Q: What does DFT-PBEsol give for the indium gallium aluminum nitride InGa$_{3}$Al$_{2}$N$_{6}$ in Cm (under biaxial strain of +3% in the (010) plane)?
A: The mean electron mass is 0.17 electron masses.

Q: What does DFT (LDA) give for Cd$_{5}$SeTe$_{4}$ in C2/m?
A: The density of states within about 0.2 eV of the Fermi level is 0.339 states/eV per atom.

Task: estimate the PW91 result for δ-iron selenide.
Answer: density of states within about 0.2 eV of the Fermi level 1.115 states/eV per atom, spin polarisation near the Fermi level -40.97 % and largest spin moment on one atom 2.287 μB

Task: estimate the PET-MAD-S 1.6 (machine-learned potential) result for CsAuLiCl3 in Ama2 (remark: without LO-TO splitting).
Answer: top optical phonon 463 cm⁻¹

Q: What does DFT-PBEsol give for the Ta-W-Mo compound TaW$_{2}$Mo in P2/m (under biaxial strain of +2.25% in the (001) plane)?
A: The longest distance from Mo to its first shell of neighbours is 2.819 Å and the strain normal to the (001) plane is -1.854 %.

Q: What does HSEsol give for a sheet of GaSe (on the lattice of GaS)?
A: The calculated smallest direct gap is 3.628 eV.

Task: estimate the SevenNet-l3i5 (machine-learned potential) result for SnGeSiO6 in P2.
Answer: volume 17.6 Å³ per atom

Q: What does DFT-PBE give for the hafnium tin oxide HfSnO$_{4}$ in R$\bar{3}$m?
A: The lattice constant a is 3.553 Å, the lattice constant c is 18.34 Å, the density is 8.974 g/cm³ and the mean distance to the nearest neighbour is 2.193 Å.

Task: estimate the DFT-r2SCAN result for InAgSi$_{2}$O$_{6}$ in I$\bar{4}$2m (remark: doubtful).
Answer: hole mass (harmonic mean over directions) 1.328 m_e

Task: estimate the Stillinger-Weber (force field) result for Cd$_{2}$SSe in R3m (under biaxial strain of +1.5% in the (0001) plane) (remark: without LO-TO splitting).
Answer: top optical phonon 356 cm⁻¹

Task: estimate the PBE+D3(BJ) result for InGaPSb in Pmm2 (under biaxial strain of -1% in the (001) plane).
Answer: energy relative to the unstrained cell 1.646 meV/atom and mean in-plane stress, positive in tension -0.870 GPa

Task: estimate the r²SCAN+rVV10 result for the cobalt copper antimonide CoCuSb$_{6}$ in Pmn2$_{1}$ (+4.5% [010] uniaxial strain).
Answer: density of states within about 0.4 eV of the Fermi level 0.481 states/eV per atom

Q: What does DFT (LDA) give for Y$_{2}$CdP$_{2}$Br$_{2}$ in R3m?
A: The calculated smallest direct gap is 0.340 eV.

Task: estimate the DFT (LDA) result for cubic lanthanum titanium trioxide (constrained to the InTiO$_{3}$ lattice).
Answer: calculated band gap 0.00 eV
Measurements on unstrained LaTiO3 (perovskite) find a band gap of 0.2 eV (Mott insulator).

Task: estimate the PW91 result for ZrTiSe4 in P-4m2 (on the lattice of ZrSnSe4).
Answer: calculated band gap 0.00 eV

Task: estimate the rev-vdW-DF2 result for H in Cmce (remark: doubtful).
Answer: lattice constant a 4.727 Å, lattice constant b 4.436 Å and lattice constant c 4.520 Å

Q: What does DFT (LDA) give for KLiTaNbO6 in R3?
A: The energy of formation is -2.95 eV per atom.

Task: estimate the PBE+D3(BJ) result for AlOF in Pmmn.
Answer: density 3.384 g/cm³, mean distance to the nearest neighbour 1.852 Å, lattice constant a 2.863 Å, lattice constant b 3.661 Å, lattice constant c 5.804 Å and mean distance from the F site to its 2 nearest neighbours 1.847 Å

Task: estimate the HSE06@PBE result for demicheleite-(Cl) (BiSCl) in Pnma (-4.5% uniaxial strain along [010]).
Answer: calculated smallest direct gap 2.726 eV
Experimentally, unstrained BiSCl (SbSI type, Pnma) has a band gap of 1.89 eV.

Task: estimate the GFN1-xTB (tight binding) result for zincblende SiGe.
Answer: energy relative to the Cm structure 19.01 meV/atom

Q: What does TPSS give for rutile TiO2 in P42/mnm (+1.5% biaxial strain in the (100) plane, other dimensions held)?
A: The calculated band gap is 1.90 eV.
In experiments on unstrained TiO2 (rutile, P42/mnm), the band gap is 3.0 eV (direct).

Q: What does DFT-PBEsol give for sodium hydrosulfide in P2$_{1}$/m (under +1.8% shear between [001] and [010])?
A: The mean distance to the nearest neighbour is 1.769 Å, the shortest distance from S to its first shell of neighbours is 1.366 Å and the longest distance from S to its first shell of neighbours is 1.366 Å.

Task: estimate the LAK result for the tantalum niobium carbide TaNbC$_{2}$ in P3m1 (constrained to the TaNbN$_{2}$ lattice).
Answer: density of states within about 0.2 eV of the Fermi level 0.614 states/eV per atom and mean Fermi velocity 4.340 10⁵ m/s

Q: What does DFT-PBEsol give for the Ta-Nb-Co compound TaNb$_{3}$Co$_{12}$ in Pmm2 (-2.4% [010] uniaxial strain)?
A: The lattice constant a is 4.122 Å, the lattice constant b is 4.985 Å, the lattice constant c is 8.921 Å, the density is 10.57 g/cm³, the mean distance to the nearest neighbour is 2.423 Å and the shortest distance from Ta to its first shell of neighbours is 2.494 Å.

Task: estimate the DFT-PBE result for the rhodium vanadium germanide Rh$_{4}$V$_{3}$Ge$_{6}$ in I4/mmm.
Answer: largest spin moment on one atom 0.730 μB

Task: estimate the WC result for the Nb-Mo compound NbMo in R$\bar{3}$m.
Answer: volume 16.8 Å³ per atom

Task: estimate the SevenNet-l3i5 (machine-learned potential) result for RuIr2NbO8 in Imm2 (+4.5% shear strain between [100] and [010]).
Answer: energy relative to the unstrained cell 1.441 meV/atom and shear stress 0.958 GPa

Task: estimate the DFT-PBEsol result for PbSi$_{3}$Ge$_{4}$ in P3m1 (under biaxial strain of -4.5% in the (0001) plane).
Answer: volume 22.1 Å³ per atom

Task: estimate the r²SCAN+rVV10 result for the gallium indium nitride Ga$_{5}$InN$_{6}$ in P3m1 (under biaxial strain of -0.5% in the (0001) plane).
Answer: volume 11.9 Å³ per atom

Task: estimate the DFT-PBEsol result for the tin zinc oxide SnZnO$_{2}$ in P4mm (at 4 GPa).
Answer: calculated smallest direct gap 0.987 eV

Q: What does DFT (LDA) give for the molybdenum vanadium carbide MoV$_{4}$C$_{5}$ in R$\bar{3}$m (at 8 GPa)?
A: The volume is 8.7 Å³ per atom.

Q: What does DFT-r2SCAN give for SnO2 in P42/nmc (on the lattice of ZrO2)?
A: The calculated band gap is 1.58 eV.
As measured, unstrained SnO2 (rutile, P42/mnm) has a band gap of 3.8 eV (powder, UV-vis-NIR diffuse reflectance).